First-principles data

[DFT-r2SCAN] Mo6AlS8 (P1, No. 1): density = 5.20 g/cm3, decomposition energy (negative if stable) = 28 meV per atom, atomisation energy per atom = 4.89 eV atom⁻¹, D(EF) = 0.51 per eV per atom
[r2SCAN+rVV10] vanadium oxytrifluoride (Cc, No. 9): formation energy = -2.86 eV atom⁻¹
[DFT-r2SCAN] InTlAs4P10 (Pnma, No. 62): formation energy = -0.06 eV atom⁻¹
[drift-diffusion with HSE06 capture coefficients and PBE+U band edges corrected to HSE06] Sr in 400 nm of Ga20In16N36, doped to 3e16 cm⁻³: open-circuit voltage = 1.26 V, solar cell efficiency η = 9.05 %
[DFT-HSE06] Ta2SiO7 (C2, No. 5): calculated minimum vertical gap between the valence and conduction bands = 5.24 eV
[r2SCAN+rVV10] BaGa2SiTe6 (C2/c), no spin: density = 5.07 g/cm3, atomisation energy per atom = 3.46 eV atom⁻¹
[DFT-r2SCAN] NiNaF5 (C2/c, No. 15): density = 3.36 g/cm3, atomisation energy per atom = 3.51 eV atom⁻¹
[r2SCAN+rVV10] Pd2BaGe2 (I4/mmm, No. 139): density = 7.57 g/cm3, decomposition energy (negative if stable) = 20 meV per atom, atomisation energy per atom = 4.54 eV atom⁻¹, D(EF) = 0.58 per eV per atom
[PBE] Ir/Re/Ru(0001) surface (T = 80 °C, p = 100 Pa) (remark: counted from water less hydrogen): energy of O* = 1.42 eV
[r2SCAN+rVV10] barium phosphide (R-3c, No. 167): average volume per atom = 40.8 Å³/atom
[DFT-r2SCAN] SnNi4Tb (F-43m, No. 216): density = 9.94 g/cm3, decomposition energy (negative if stable) = 37 meV per atom, D(EF) = 0.80 per eV per atom
[DFT-HSE06] double perovskite InNaCs2F6: calculated minimum vertical gap between the valence and conduction bands = 7.87 eV
[DFT-r2SCAN] PdMgSm (P-62m, No. 189): density = 6.96 g/cm3, decomposition energy (negative if stable) = -19 meV per atom, D(EF) = 0.74 per eV per atom
[r2SCAN+rVV10] Al2Cu2SeS3 (Pm, No. 6): average volume per atom = 18.9 Å³/atom
[DFT-r2SCAN] ThCr2Si2-type Ni2BaAs2, (101) slab, NM calculation: E_surf = 0.73 J/m²
[LDA] (111)-oriented silicon with 66.7% H and 33.3% I surface coverage at +3% strain: ΔE_graft = -0.273 eV per site, ionization energy = 5.01 eV, electron affinity (E_vac − EC) = 4.73 eV
[r2SCAN+rVV10] zinc hexafluorotitanate (R-3, No. 148): magnetic moment per atom = 0.00 μ_B/atom
[r2SCAN+rVV10] IrCoCl6 (F222, No. 22), (001) slab, NM calculation: ionization energy = 7.17 eV
[HSE (33% exact exchange) defect energies in mass action] 1000 °C-grown ZnSe + 10% ZnS alloy (anion share 0.4, N dopant at 10^16 atoms/cm³): log10 p (cm^-3) = 15.98, base-10 logarithm of the compensating charge per cubic centimeter = 13.66
[DFT-r2SCAN] Dy2TeO6 (P321): density = 7.44 g/cm3, decomposition energy (negative if stable) = 17 meV per atom
[band alignment in G0W0 (on r2SCAN's bands)] TiTl2TeO6 (R3, No. 146), (0001) slab: G₀W₀ ionisation potential (IP) = 5.89 eV, one-shot GW electron affinity at the most stable facet = 2.93 eV
[r2SCAN+rVV10] ZrScLiTe4 (P3m1, No. 156): formation energy = -1.20 eV atom⁻¹
[DFT-r2SCAN] Pd9TcCAs (Pmmm, No. 47): formation energy = -0.01 eV atom⁻¹
[r2SCAN+rVV10] RhV (Cmmm, No. 65): magnetic moment per atom = 0.00 μ_B/atom
[r2SCAN+D4] CuAlTe2 (P-4m2): magnetic moment per atom = 0.00 μ_B/atom
[r2SCAN+rVV10] SnTa3Rb2Sb4 (R-3m, No. 166): magnetic moment per atom = 0.00 μ_B/atom
[DFT-HSE06] InHg2LiTe4 (I-42m, No. 121): calculated minimum vertical gap between the valence and conduction bands = 1.21 eV
[DFT-HSE06] SrLaGaO4 (I4mm): calculated electronic band gap = 4.83 eV
[r2SCAN with independent particles and HSE06's gap, where absorption reaches 1 per μm] HfSi2PoO8 (I-4m2, No. 119), gap: HSE06, wavelength: 589, thickness: 500: photon energy at α = 1 × 10⁴ cm⁻¹ = 5.31 eV
[DFT-r2SCAN] thorium oxyselenide (P4/nmm, No. 129): formation energy = -3.23 eV atom⁻¹
[r2SCAN+rVV10] hafnium tetrachloride (P2/c, No. 13): formation energy = -2.17 eV atom⁻¹ [expt.: formation enthalpy = -237 kcal/mol (298 K)]
[r2SCAN+D4] PtTe (R-3m): average volume per atom = 23.0 Å³/atom [expt.: volume = 22.65 Å³/atom (diffraction)]